Calculated properties

Crystal & Symmetry & System & Theory & Remark & Result & measured \\
\hline
Rh2Si & Pnma & - & vdW-DF-cx & - & volume 13.1 Å³/atom & - \\
tetragonal Zr₂Ag & I4/mmm & - & r²SCANh & - & lattice constant a 3.268 Å; lattice constant c 11.984 Å & a = 3.253 Å (C11b) \\
OsO2 & P42/mnm & - & DFT-PBEsol & - & spin moment of Os 0.00 μB & - \\
rhombohedral NaLuS₂ & R3̄m & - & revPBE & - & energy of formation -1.78 eV/atom & - \\
Ba2BiInSe5 & Cmc21 & on the r2SCAN+rVV10 structure & G0W0@PBE & - & computed band gap 1.89 eV & band gap = 1.4 eV \\
rock-salt CaO & Fm3̄m & - & PBE0 & - & volume 13.8 Å³/atom & volume = 13.97 Å³/atom (293 K, diffraction) \\
C14 ZrAl₂ & - & - & MS2 & - & volume 17.5 Å³/atom & - \\
AlOCl & Pmmn & - & r²SCANh & - & energy of formation -2.65 eV/atom & formation enthalpy = -794.8 kJ/mol (powder, 298 K, solution calorimetry) \\
Na3As-type Na₃Sb & - & - & DFT-PBEsol & - & lattice constant a 5.316 Å; lattice constant c 9.452 Å & a = 5.366, c = 9.515 Å (hexagonal) \\
LuN & Fm-3m & - & revPBE+D3 & - & volume 13.1 Å³/atom & volume = 13.53 Å³/atom (diffraction) \\
trigonal EuCd₂P₂ & P3̄m1 & - & HSEsol & - & computed least direct gap 0.92 eV & band gap = 1.23 eV (4 K, infrared transmission edge) \\
Ruddlesden-Popper Ba₂ZrS₄ & - & on the r2SCAN+rVV10 structure & DD-r²SCANH with spin-orbit coupling & - & computed least direct gap 1.84 eV & - \\
CsCl-type TiFe & - & - & r²SCAN+rVV10 & - & lattice constant a 2.930 Å & a = 2.976 Å (superlattice lines not definitely detectable, X-ray diffraction) \\
ThS & Fm-3m & - & DFT-HSE06 & - & energy of formation -2.01 eV/atom & formation enthalpy = -418.7 kJ/mol (face-centred cubic) \\
skutterudite PrRu₄P₁₂ & - & - & r²SCAN+D3 & 4f moments left out & net moment 0.00 μB/atom & - \\
cyanospinel K₂Hg(CN)₄ & - & - & vdW-DF-cx & - & volume 24.1 Å³/atom & volume = 23.61 Å³/atom (diffraction) \\